Computed values

half-Heusler TiCoSb in F-43m was studied in LAK, where its lattice parameter a equals 5.933 Å. Experiment gives TiCoSb (F-43m) a = 5.882 Å (half-Heusler, MgAgAs type, ceramic, 300 K, X-ray powder diffraction with Ge standard).
ferroelectric NaNO2 was studied in vdW-DF3-opt2, where its orientation-averaged shear modulus G equals 12.3 GPa, its isotropic Young's modulus equals 32.4 GPa, its isotropic Poisson ratio ν equals 0.318, its elastic stiffness c11 equals 36.0 GPa, its elastic stiffness c12 equals 23.9 GPa and its elastic stiffness c13 equals 11.2 GPa.
Cs2AgVS4 in Fddd was studied in RPBE, where its heat of formation equals -0.99 eV/atom.
cubic Hf3N4 in I-43d was studied in OFR2, where its atomic volume equals 10.6 A^3/atom. In the lab, it shows a volume of 10.75 Å³/atom (diffraction).
Within PBEsol, chalcopyrite CuAlS2 in I-42d is found to have a heat of formation of -0.83 eV/atom.
Within vdW-DF2, Be4B in P4/nmm is found to have an orientation-averaged shear modulus G of 150 GPa, an isotropic Young's modulus of 330 GPa, an isotropic Poisson ratio ν of 0.105, an elastic stiffness c11 of 370 GPa, an elastic stiffness c12 of -13.7 GPa and an elastic stiffness c13 of 57.2 GPa. Experimentally, Be4B (P4/nmm) has a shear modulus of 135 GPa (ceramic, contains BeO and BeB2 impurities and some porosity) and a Poisson's ratio of 0.094 (ceramic, 1.5% voids).
Na2CdGe2Se6 in Cc was studied in PBE0, where its calculated bandgap equals 3.13 eV.
Na2W2O7 in Cmce was studied in revPBE, where its ε(0) equals 10.1. Experiment gives it a static permittivity of 8.1 (ceramic, microwave frequency).